{"formula": "In4 Pt1 Rh1", "sg": "Pmmn", "case": "2 + 2 superlattice", "xc": "DFT (r2SCAN)", "remark": "doubtful: the k-mesh, or the interpolation on it, may be too coarse", "density of states N(E) averaged over approximately EF ± 0.4 eV [states/eV per atom]": 0.409}
{"formula": "Al3 Fe1 La1", "sg": "Pm-3m", "xc": "hybrid DFT (HSE06)", "computed band gap [eV]": 0.0}
{"formula": "tetragonal perovskite BaTiO3", "xc": "HSE06+BSE", "median optical transition energy E_med [eV]": 7.000}
{"formula": "Cu1 La1 Si1 Zn2", "sg": "Imm2", "xc": "SOGGA", "computed band gap [eV]": 0.0}
{"formula": "Ga1 Mg1 Pt1", "sg": "P6_3/mmc", "xc": "DFT (LDA)", "remark": "doubtful: it includes the strain energy of another functional's geometry", "ΔHf [eV per atom]": -0.7}
{"formula": "rock-salt KBr", "sg": "Fm-3m", "xc": "SCAN+rVV10", "average volume per atom [Å3/atom]": 35, "experiment": "volume = 35.69 Å³/atom (diffraction)"}
{"formula": "TiNiGe", "sg": "Pnma", "xc": "r2SCAN+rVV10", "average volume per atom [Å3/atom]": 14}
{"formula": "Pt1 Y3 Zn2", "sg": "P4/mmm", "xc": "DFT (PBEsol)", "density of states N(E) averaged over approximately EF ± 0.4 eV [states/eV per atom]": 0.653}
{"formula": "Nb3 S1", "sg": "Pm-3n", "xc": "r2SCAN+SOC", "average volume per atom [Å3/atom]": 16}
{"formula": "rutile-type ZrO2", "xc": "SevenNet-0+D3(BJ) (machine-learned potential)", "average volume per atom [Å3/atom]": 13, "experiment": "ZrO2 (P21/c): volume = 11.88 Å³/atom (diffraction)"}
{"formula": "Ag1 Al1", "sg": "P-3m1", "case": "4 + 4 superlattice", "xc": "EAM (force field)", "average volume per atom [Å3/atom]": 17, "experiment": "Ag1 Al1 (R-3m): volume = 17.18 Å³/atom (diffraction)"}
{"formula": "3R-WSe2", "sg": "R3m", "xc": "HISS", "computed band gap [eV]": 1.6, "experiment": "WSe2 (2H, P63/mmc): band gap = 1.2 eV"}
{"formula": "Mg2TiGeO6", "sg": "Amm2", "case": "2 + 2 superlattice", "xc": "DFT (PBEsol)", "computed band gap [eV]": 2.2}
{"formula": "ZrRu2Si2", "sg": "I4/mmm", "xc": "rMS-RPBEl", "density of states N(E) averaged over approximately EF ± 0.4 eV [states/eV per atom]": 0.400}
{"formula": "chalcopyrite AgInS2", "xc": "DFT (r2SCAN)", "ΔHf [eV per atom]": -0.6}
{"formula": "C1 N2 Ti6", "sg": "P-31m", "xc": "DFT (PBEsol)", "volumetric mass density [g/cm3]": 4.898, "average nearest-neighbour interatomic distance [angstrom]": 2.075, "unit cell dimension a [angstrom]": 5.173, "c-axis lattice parameter [angstrom]": 4.787, "average bond length from Ti to its 3 closest atoms [angstrom]": 2.079}
{"formula": "L12 Pt3Pb", "xc": "hybrid DFT (HSE06)", "remark": "doubtful: it includes the strain energy of another functional's geometry", "ΔHf [eV per atom]": -0.3}
{"formula": "Pd2 S1", "sg": "P6_3/mmc", "xc": "optPBE-vdW", "ΔHf [eV per atom]": -0.2}
{"formula": "As1 Ba1 Co1 P1 Rh1", "sg": "C222", "case": "2 + 2 superlattice", "xc": "DFT (PBEsol)", "ΔHf [eV per atom]": -0.8}
{"formula": "Co1 Fe1 Sc4", "sg": "I422", "xc": "OFR2", "computed band gap [eV]": 0.0}
{"formula": "Au1 In1", "sg": "P6_3/mmc", "xc": "DFT (r2SCAN)", "average volume per atom [Å3/atom]": 22}
{"formula": "Sr2Fe2Bi2N", "sg": "C2/m", "xc": "DFT (PBEsol)", "remark": "not the ground state", "density of states N(E) averaged over approximately EF ± 0.4 eV [states/eV per atom]": 0.715, "DOS spin polarization near EF [%]": -5.29, "largest single-site spin moment (m_max) [μB]": 0.506}
{"formula": "Au3 In1 Pd1", "sg": "P3m1", "xc": "DFT (PBEsol)", "average volume per atom [Å3/atom]": 19}
{"formula": "EuFCl", "sg": "P4/nmm", "xc": "hybrid DFT (HSE06)", "largest single-site spin moment (m_max) [μB]": 6.725}